| compound | symmetry | lab value | functional | volume [Å³/atom] |
|---|---|---|---|---|
| Ni2LaAs2 | I4/mmm, #139 | - | DFT-PBE | 17.6 |
| Sn3Pt2Mn3Li | Imm2, #44 | - | DFT (r2SCAN) | 19.8 |
| AgNaO2 | C2/m, #12 | - | DFT (r2SCAN) | 12.9 |
| VMnO4 | P2_1/c, #14 | - | r²SCAN+rVV10 | 9.5 |
| Zr3Te2S2Cl4 | P2/m, #10 | - | HSEsol | 29.0 |
| NiMnO5S | C2/c, #15 | - | r²SCAN+U | 11.6 |
| Sr2PBr | R-3m, #166 | - | HSEsol | 30.9 |
| BaCu2SnS4 | P3121 | - | DFT (r2SCAN) | 23.1 |
| Al2MnCl8 | C2/m, #12 | - | r²SCAN+U | 28.4 |
| (C4H6O2)(Cl2) | P-1 | - | r²SCAN+D4 | 11.4 |
| ReCrO5 | P4/n, #85 | - | DFT (r2SCAN) | 12.3 |
| cadmium metaphosphate | Pbca, #61 | volume = 12.86 Å³/atom (diffraction) | r²SCAN+rVV10 | 12.7 |